Ge2SSe (P2_1/m, No. 11), 2D sheet, 1L by LDA => calculated band gap 1.21 eV; vs experiment: bulk Ge2SSe (alloy, Pnma): band gap 1.38 eV (polarised absorption and photoreflectance)
(010)-oriented fergusonite LaNbO4 surface, film 5.7 angstroms in thickness by PBEsol => calculated band gap 4.22 eV; vs experiment: LaNbO4 (C2/c): optical gap 4.35 eV (from a fit that allows for excitons, at an unstated temperature, by diffuse reflectance, on a powder)
InGaAlAs3 (P3m1, No. 156) by LDA => calculated band gap 0.00 eV
4H-CdI2 (P6_3mc, No. 186), 2D sheet, 1L by HSE06@PBE => calculated band gap 3.30 eV; vs experiment: CdI2 (P63mc): band gap 3.2 eV (an indirect gap, at an unstated temperature, by optical absorption, on a single crystal)
(11-20)-oriented InGa2PAs2 surface (P3m1, No. 156), film 4.1 angstroms in thickness by r2SCAN => calculated band gap 2.00 eV
zincblende SiC by GW (G₀W₀@PBE) => calculated band gap 2.24 eV; vs experiment: band gap 2.2 eV (β (cubic, diamond-type))
Na3S2O (P3, No. 143) by PBE => calculated band gap 1.01 eV
LaAu2Si2 (I4/mmm), (100) surface, 8.8 Å film by PW91 => calculated band gap 0.00 eV
BaHCl (P4/nmm), (100) surface, 8.7 Å film by HSE06@PBE => calculated band gap 4.62 eV
InTe (R3m, No. 160) by HSE06 => calculated band gap 0.81 eV; vs experiment: InTe (tetragonal TlSe-type, I4/mcm): band gap 0.4 eV (77 K, scanning tunnelling spectroscopy)
HfVTi2Si8 (Cm, No. 8) by PBEsol => calculated band gap 0.00 eV
InAs, (110) film, about 9 Å thick, with Sb for the outermost As by PBE0@PBE => calculated band gap 1.86 eV
(11-20)-oriented In2AlPAs2 surface (P3m1, No. 156), film 6.3 angstroms in thickness by revPBE => calculated band gap 0.61 eV
BaPbTiSnO6 (Pm) by optB86b-vdW+U => calculated band gap 2.18 eV
(110)-oriented fluorite SrF2 surface (Fm-3m, No. 225), film 12.0 angstroms in thickness by HSE06@PBE => calculated band gap 7.53 eV
(11-20)-oriented GaAlAs2 surface (P3m1, No. 156), film 10.0 angstroms in thickness by HSE06@PBE => calculated band gap 1.91 eV
PtCo2Si6 (Immm), (001) surface, 11.4 Å film by PBE => calculated band gap 0.00 eV
LiI, (110)-cut slab, around 10 angstroms thick, outermost lithium swapped out for sodium by LDA => calculated band gap 3.06 eV
CuCl, (110)-cut slab, around 9 angstroms thick, outermost chlorine swapped out for bromine by HSE06 => calculated band gap 2.56 eV
ZnCdO2 (P-4m2, No. 115) by SCAN => calculated band gap 0.27 eV
InSbSeTe2 (R3m, No. 160), 2D sheet, 1L by PBEsol => calculated band gap 0.52 eV
SnSb2Se2Te2 (R3m, No. 160), 2D sheet, 1L by LDA => calculated band gap 0.21 eV
(11-20)-oriented alpha-GeTe surface, film 4.2 angstroms in thickness by PBE => calculated band gap 0.46 eV; vs experiment: bulk GeTe (R3m): optical gap 0.5 eV
TiGaCl6 (R3, No. 146), 2D sheet, 2-layer slab by HSE06 => calculated band gap 2.13 eV